DFT results

Compound  Symmetry  System  Theory  Remark  Result  measured
C1 Nb1 Si1 Zr1  P-6m2  -  r2SCAN+SOC  -  density of states within about 0.2 eV of the Fermi level 0.460 states/eV per atom  -
ScGaAl2N4  P3m1  at 3 GPa  DFT (PBEsol)  -  lowest optical phonon at the zone centre (negative if imaginary) 110.5 cm⁻¹; mean lattice thermal conductivity at 300 K 70.97 W/(m K); lattice thermal conductivity across the c axis at 300 K 90.51 W/(m K); lattice thermal conductivity along the c axis at 300 K 31.91 W/(m K); mean lattice thermal conductivity at 300 K with a single isotope of each element 72.63 W/(m K)  -
ordered PbSe$_{0.8}$Te$_{0.2}$  R-3m  -  SevenNet-0 (machine-learned potential)  -  volume 31.1 Å³ per atom  -
Ag2 Al3 Cu2 Pt1  Cmm2  -  DFT (PBEsol)  without LO-TO splitting  highest zone-center phonon frequency 311 cm⁻¹  -
La1 Pd1 Si1  I4$_1$md  +1.5% strain applied along the [110] axis  hybrid DFT (HSE06)  -  density of states within about 0.2 eV of the Fermi level 0.458 states/eV per atom; energy relative to the unstrained cell 1.463 meV/atom; uniaxial stress, positive in tension 1.355 GPa  -
α-silver gallium oxide  R-3m  -  DFT (LDA)  -  volume 11.7 Å³ per atom  AgGaO2 (Pna21): volume = 13.59 Å³/atom (293 K, diffraction)
Pt3 S2 Se6  P1  -  DFT (PBEsol)  -  formation energy -0.23 eV per atom  -
Hf2 Se4 Ta1 Te2  P3m1  -0.5% strain applied along the [1-100] axis  rVV10  -  volume 26.4 Å³ per atom  -
Ge1 O12 Se4 Si1  P-1  -  r2SCAN+D3(BJ)  doubtful  hole mass (harmonic mean over directions) 3.041 m_e  -
As2 F2 Hf1 O6  P-3m1  -  r2SCAN+rVV10  doubtful: it includes the strain energy of another functional's geometry  formation energy -2.28 eV per atom  -
β-antimony tetroxide  C2/c  -  PET-OMat-S (machine-learned potential)  -  volume 13.4 Å³ per atom  volume = 12.66 Å³/atom (diffraction)
cerium oxyselenide (Ce$_2$O$_2$Se)  P-3m1  -  MACE-MPA-0 (machine-learned potential)  without LO-TO splitting  highest zone-center phonon frequency 344 cm⁻¹  -